Computed values

crystal; space group; method; cell volume per atom [A^3/atom]; lab value
monoclinic Te2PtS6; No. 12; r2SCAN+D3(BJ); 23.7; -
15R-ZnS; No. 160; Stillinger-Weber (force field); 19.7; volume = 19.85 Å³/atom (15-layer polytype, diffraction)
monoclinic Sc8RuPtPd4Zn2; No. 12; HSE06 hybrid DFT; 17.9; -
monoclinic HfZrSn2S8; No. 12; PET-MAD-S 1.6+D3(BJ) (machine-learned potential); 23.1; -
CdZnSn2Sb4; Ama2; MACE-MPA-0 (machine-learned potential); 34.2; -
orthorhombic Cu3AsS2Se2; No. 42; SOGGA; 19.1; -
orthorhombic Bi2Te3; No. 62; r2SCAN+D3(BJ); 35.1; Bi2Te3 (R-3m): volume = 33.95 Å³/atom (diffraction)
Y5RuAg4; P4/mmm; r2SCAN meta-GGA; 22.9; -
monoclinic Ca4Al3GaAs4O4; No. 8; r2SCAN meta-GGA; 18.6; -
monoclinic OsHBrCl5; No. 8; rev-vdW-DF2; 23.6; -
orthorhombic Ga2NP; No. 26; r2SCAN meta-GGA; 15.4; -
CsAuS2; P4/mbm; r2SCAN+rVV10; 28.5; -
CoCuAgAl2; Cmcm; r2SCAN meta-GGA; 14.2; -
orthorhombic MgCu3O4; No. 65; SevenNet-0 (machine-learned potential); 10.3; -
orthorhombic RhIr3; No. 69; MACE-MPA-0 (machine-learned potential); 14.3; -
monoclinic Ti2NbC; No. 12; PET-OMat-S (machine-learned potential); 14.4; -